[r²SCAN+SOC] LiIn2BiSe2 (space group I-4m2): electronic DOS in a window of about ±0.2 eV centered on the Fermi energy = 0.025 states/eV per atom
[MACE-MPA-0+D3(BJ) (machine-learned potential)] 1T-HfSe2 (space group P-3m1), +4.5% uniaxial strain along [1-100]: E(ε) − E(0) = 15.43 meV atom⁻¹, uniaxial normal stress (compression negative) = 4.507 GPa
[HSE06] CoPd4Ni2Cu (space group P4mm) (remark: doubtful: the cell isn't fully relaxed): E_f = -0.23 eV atom⁻¹
[PET-MAD-S 1.6 (machine-learned potential)] In5AsAlP7 (space group R3m): frequency of the lowest Γ-point optical mode (negative values denote imaginary frequencies) = 32.03 cm^-1
[PBEsol+DMFT] Ta2TiWCo8 (space group P-4m2), at 8 GPa: largest persistent d-electron local moment in the paramagnet = 0.291 Bohr magnetons, max. d-shell μ_inst = 1.615 Bohr magnetons, quasiparticle mass enhancement = 1.405
[PBEsol] MgBe2Zn2S5 (space group R3m), under biaxial strain of -3% in the (10-10) plane, other dimensions fixed: conduction-band effective mass = 0.42 m0
[r2SCAN] Zr3ZnP (space group Cmcm) (remark: doubtful: it relaxed to a cell whose proportions differ from the given one's by over 8%): frequency of the lowest Γ-point optical mode (negative values denote imaginary frequencies) = 68.46 cm^-1
[optB88-vdW] CdZn6Se7 (space group R3m): calculated Eg = 0.74 eV
[r2SCAN] ZrPtGe (space group Pnma), (001) in-plane biaxial strain of -1%: volume = 16.9 Å³/atom [lab value: unstrained ZrPtGe (Pnma): volume = 16.91 Å³/atom (295 K, diffraction)]
[HSE06] La2Pd4Al3Si (space group P-4m2) (remark: doubtful): electronic DOS in a window of about ±0.2 eV centered on the Fermi energy = 0.489 states/eV per atom
[vdW-DF] CrAu2 (space group Pnma) (remark: not the ground state): electronic DOS in a window of about ±0.4 eV centered on the Fermi energy = 0.691 states/eV per atom, spin polarisation in the vicinity of the Fermi level = 41.61 %, highest spin magnetic moment among all atomic sites = 3.672 Bohr magnetons
[PBEsol] MgLaFe (space group C2/m), at 2 GPa: electronic DOS in a window of about ±0.2 eV centered on the Fermi energy = 0.978 states/eV per atom
[r2SCAN] Cs2CeI6 (space group Fm-3m) (remark: without LO-TO splitting): highest Γ-point phonon frequency = 164 cm^-1
[rev-vdW-DF2] SnP4S7 (space group P-3m1): electronic DOS in a window of about ±0.4 eV centered on the Fermi energy = 0.266 states/eV per atom
[vdW-DF2] TiTa2MoO6 (space group R3): electronic DOS in a window of about ±0.2 eV centered on the Fermi energy = 0.391 states/eV per atom, spin polarisation in the vicinity of the Fermi level = 28.87 %, highest spin magnetic moment among all atomic sites = 0.879 Bohr magnetons
[vdW-DF-cx] Mn5Ir4 (space group I4/mmm), at 6 GPa (remark: not the ground state; doubtful: the run may have ended in a false, metastable or unconverged electronic or spin state): electronic DOS in a window of about ±0.2 eV centered on the Fermi energy = 1.219 states/eV per atom, spin polarisation in the vicinity of the Fermi level = 6.43 %, highest spin magnetic moment among all atomic sites = 2.074 Bohr magnetons